[HSE06 hybrid DFT] CaCoO8P2Sr in P-1, no. 2, (010)-oriented surface, O termination above O (out of PO), a half-occupied layer of O, P (out of PO) and Co, from the bulk band edges: ionization energy = 7.45 eV
[r²SCAN+rVV10] K3NbS4 in Pnma, no. 62, (011)-oriented surface, S termination above KS, from the bulk band edges: ionization energy = 5.60 eV
[r2SCAN meta-GGA] MnSe4V2 in C2/m, no. 12, (20-1)-oriented surface, Se termination above VSe, from the bulk band edges: ionization energy = 5.36 eV
[HSE06 hybrid DFT] AlCuO6Te in P42nm, no. 102, (100)-oriented surface, 3 O termination above CuAlTe, pattern: 2 of 2 that end so, from the bulk band edges: ionization energy = 9.05 eV
[HSE06 hybrid DFT] Cd2HgS2Se in Cmc21, no. 36, (100)-oriented surface, CdS termination above CdS, from the bulk band edges: ionization energy = 6.41 eV
[r2SCAN meta-GGA] KO6Se2Y in Pnma, no. 62, (001)-oriented surface, 2 O termination above Se and Y, from the bulk band edges: ionization energy = 6.37 eV
[r²SCAN+rVV10] LaCuTeSe in P21/c, (011) surface, ending in Cu over Te, from the bulk band edges: ionization energy = 4.48 eV
[HSE06 hybrid DFT] hexagonal plutonium trihydride in P63/mmc, no. 194, (10-10)-oriented surface, a half-occupied layer of H termination above PuH2, from the bulk band edges: ionization energy = 5.11 eV
[HSE06 hybrid DFT] GaAlP2 in I-42d, (101) surface, ending in half a plane of P over Ga, P and Al, from the bulk band edges: ionization energy = 5.43 eV
[r²SCAN+rVV10] FH4NO4SSn in P21/c, no. 14, (010)-oriented surface, SnO termination above SO, from the bulk band edges: ionization energy = 6.61 eV
[HSE06 hybrid DFT] guanajuatite (bismuth selenide), (100)-oriented surface, Se termination above Bi, from the bulk band edges: ionization energy = 5.67 eV
[r²SCAN+U] CaMnO6Sr3 in R-3c, no. 167, (10-11)-oriented surface, Sr termination above O, from the bulk band edges: ionization energy = 4.64 eV
[HSE06 hybrid DFT] niobium iron antimonide half-Heusler, (111)-oriented surface, Sb termination above Fe, from the bulk band edges: ionization energy = 5.18 eV
[r²SCAN+rVV10] vanadyl molybdate (VMoO5) in P4/n, no. 85, (201)-oriented surface, O termination above O (out of VO2), VO (out of VO2) and O, from the bulk band edges: ionization energy = 6.37 eV
[r2SCAN meta-GGA] strontium titanate (SrTiO3) in R-3c, no. 167, (11-20)-oriented surface, 2 O termination above O, from the bulk band edges: ionization energy = 6.45 eV [measured: SrTiO3 (cubic perovskite, Pm-3m): ionisation energy 7.5 eV ((001) face, photoelectron spectroscopy)]
[r2SCAN meta-GGA] potassium tetrafluoroberyllate (K2BeF4) in Pnma, no. 62, (010)-oriented surface, F termination above K2BeF2, from the bulk band edges: ionization energy = 8.36 eV
[r²SCAN+rVV10] BaRbS4Ta in Pnma, no. 62, (100)-oriented surface, S (out of BaS) termination above Ba, from the bulk band edges: ionization energy = 4.81 eV
[HSE06 hybrid DFT] lithium azide (LiN3) in C2/m, no. 12, (11-1)-oriented surface, N termination above LiN, from the bulk band edges: ionization energy = 6.53 eV
[HSE06 hybrid DFT] HgMgS2 in P3m1, no. 156, (11-20)-oriented surface, HgMgS2 termination above HgMgS2, from the bulk band edges: ionization energy = 6.26 eV
[r²SCAN+U] mullite-type Mn2O5Y, (100)-oriented surface, O termination above O and Y, from the bulk band edges: ionization energy = 5.77 eV
[r2SCAN meta-GGA] strontium hydroxide (Sr(OH)2) in Pnma, no. 62, (001)-oriented surface, OH termination above H, O and Sr, from the bulk band edges: ionization energy = 6.24 eV
[HSE06 hybrid DFT] triclinic cobalt metavanadate, (010)-oriented surface, 3 O termination above V, from the bulk band edges: ionization energy = 7.93 eV
[HSE06 hybrid DFT] gallium(II) sulfide (GaS) in R-3m, no. 166, (0001)-oriented surface, S termination above Ga, from the bulk band edges: ionization energy = 6.06 eV [measured: GaS (P63/mmc): ionisation energy 6.5 eV (ultraviolet photoemission in ultrahigh vacuum)]
[r2SCAN meta-GGA] orthorhombic praseodymium gallate, (100)-oriented surface, 2 O termination above Pr, from the bulk band edges (remark: 4f levels left out): ionization energy = 6.88 eV